2H-MoTe2, +2% equibiaxial strain in (0001) | r2SCAN+rVV10 | theoretical energy gap 0.71 eV; vs lab value: unstrained MoTe2 (2H, P63/mmc): band gap = 0.88 eV (300 K, infrared measurement at ambient conditions)
Ge3Si3N8 in Imm2, -1% biaxial strain in the (001) plane | DFT (PBE) | theoretical energy gap 2.13 eV
monoclinic Mn2STe in Pm, No. 6, [100] axis strained uniaxially by -0.75% | HSE06 hybrid DFT | theoretical energy gap 1.21 eV
cubic Tl3Lu in Pm-3m, No. 221, lattice parameters set to LaTl3 values | r2SCAN meta-GGA | theoretical energy gap 0.00 eV
willemite-II Si3N4, (001) biaxial strain, ε∥ = +3%, ε⊥ = 0 | HSE06@PBE | theoretical energy gap 5.31 eV; vs lab value: unstrained Si3N4 (amorphous): band gap = 5.0 eV (298 K)
Ag6GaAlF12 in R-3m | revPBE | theoretical energy gap 0.91 eV
ZrSeTe in P-6m2 | TPSS | theoretical energy gap 0.00 eV
SnGeS2 in P1 | HSE06 hybrid DFT | theoretical energy gap 1.46 eV
3R-MoS2 in R3m, +1.5% biaxial strain in the (0001) plane | GW (G0W0@PBE) | theoretical energy gap 1.09 eV
trigonal Mg4GeHfO8 in P3m1, No. 156 | HSE06@PBE | theoretical energy gap 5.24 eV
GaInSSe, nanosheet, in-plane εxx = εyy = +1% | GLLB-SC | theoretical energy gap 2.69 eV
monoclinic W3VGe2Si6 in Cm, No. 8 | DFT (PBE) | theoretical energy gap 0.00 eV
monoclinic GePSe3 in P2_1/c, No. 14 | HSE06@PBE | theoretical energy gap 2.19 eV
orthorhombic H2TeO4 in P2_12_12_1, No. 19, -1.5% equibiaxial strain in (001) | PBE0@PBE | theoretical energy gap 4.29 eV
trigonal Al2InScN4 in P3m1, No. 156, -2% equibiaxial strain in (10-10) | GW (G0W0@PBE) | theoretical energy gap 2.57 eV
hexagonal AlB5N6 in P-62m, No. 189, [1-100] axis strained uniaxially by -1.5% | HSE06@PBE | theoretical energy gap 5.19 eV
tetragonal AlGaN2 in P4/mmm, No. 123 | PBE0@PBE | theoretical energy gap 3.12 eV
MgPb2Se2Te in Imm2, +1.5% biaxial strain in the (010) plane | PBE0@PBE | theoretical energy gap 1.74 eV
orthorhombic Bi2Na2SO3 in Imm2, No. 44 | HSE06@PBE | theoretical energy gap 2.18 eV
trigonal InBN2 in P3m1, No. 156, 6 GPa | HSE06 hybrid DFT | theoretical energy gap 1.87 eV
rhombohedral Cd2SSe in R3m, No. 160 | DFT (PBE) | theoretical energy gap 0.71 eV
trigonal SnHfS2Se2 in P3m1, No. 156 | r2SCAN meta-GGA | theoretical energy gap 0.95 eV
orthorhombic AlGa3P2As2 in Amm2, No. 38, +2.4% strain along [010], no Poisson relaxation | PBEsol+D3(BJ) | theoretical energy gap 0.77 eV
HgIn in R-3m, -2.25% biaxial strain in the (0001) plane | DFT (PBE) | theoretical energy gap 0.00 eV; vs lab value: unstrained HgIn (R-3m): band gap = 0 eV (a metal, no gap)